Simulation summary

Crystal & Space group & Case & Functional & Remark & Calculated electronic band gap [eV] & measured \\
\hline
RuTl$_{4}$O$_{4}$ & C2/m & - & DFT-PBEsol & - & 0.00 & - \\
Ga$_{2}$ZnY$_{3}$ & I4/mmm & under biaxial strain of -1.5% in the (001) plane & vdW-DF-cx & - & 0.00 & - \\
NbTe$_{2}$ & P6$_{3}$/mmc & under biaxial strain of +2% in the (0001) plane & HSE06+D3(BJ) & - & 0.00 & unstrained NbTe2 (C2/m): band gap 0 eV (a metal, no gap) \\
Al$_{4}$CO$_{4}$ & Cmc2$_{1}$ & under biaxial strain of +2% in the (001) plane & M06-HF & - & 10.21 & - \\
Zr$_{2}$PbBaO$_{6}$ & Pmm2 & - & hybrid DFT (HSE06) & - & 4.79 & - \\
Ga$_{2}$Ag$_{2}$ScSr & P$\bar{3}$m1 & - & hybrid DFT (HSE06) & - & 0.00 & - \\
K$_{2}$Se$_{5}$ & C2/m & - & MGGAC & - & 1.60 & - \\
Ta$_{2}$Se$_{3}$ & P2$_{1}$/m & uniaxial strain ε = +0.5% along [100] & DFT (r2SCAN) & - & 0.00 & - \\
Rb & I4/mmm & - & DFT-PBEsol & - & 0.00 & Rb (Im-3m): band gap 0 eV (a metal, no gap) \\
RhTaTi$_{2}$ & Ama2 & - & hybrid DFT (HSE06) & - & 0.00 & - \\
GeGaSbSe & P3m1 & - & SCAN & - & 0.46 & - \\
VNi & P4/mmm & -1% uniaxial strain along [001] & DFT (r2SCAN) & - & 0.00 & - \\
Pd$_{2}$Ti$_{2}$GeSi & Pmc2$_{1}$ & - & HSEsol & - & 0.00 & - \\
BiGaSe$_{4}$ & Cmmm & - & DFT-PBEsol & - & 0.00 & - \\
Mo2Si & P-31m & - & DFT (r2SCAN) & - & 0.00 & - \\
SeO$_{3}$ & P$\bar{4}$2$_{1}$c & P = 4 GPa & evGW0@r2SCAN & - & 5.53 & - \\
C$_{2}$N$_{4}$O$_{4}$Se$_{3}$ & C2/c & - & HSE06+D3 & - & 2.05 & - \\
Al$_{3}$Y$_{9}$SO$_{2}$ & P$\bar{3}$m1 & uniaxial strain ε = +0.75% along [0001] & HISS & - & 0.00 & - \\
Cu$_{3}$Rh$_{2}$ & R$\bar{3}$m & - & HSEsol & - & 0.00 & - \\
HP3-SiS$_{2}$ & - & - & DD-PBE0 & - & 4.71 & - \\
MnTe & P4$_{2}$/mnm & - & hybrid DFT (HSE06) & not the ground state & 1.91 & MnTe (hexagonal, P63/mmc): optical gap 1.25 eV (300 K, optical absorption and reflection) \\
Sc$_{3}$LaAs$_{4}$Se$_{4}$ & Pm & under biaxial strain of +1.5% in the (010) plane & evGW0@r2SCAN & - & 0.41 & - \\
KYO2 & P63/mmc & at 10 GPa & r2SCANh & - & 5.61 & - \\
SnNb$_{2}$Te$_{6}$ & C2/m & - & r2SCAN+D3(BJ) & - & 0.00 & - \\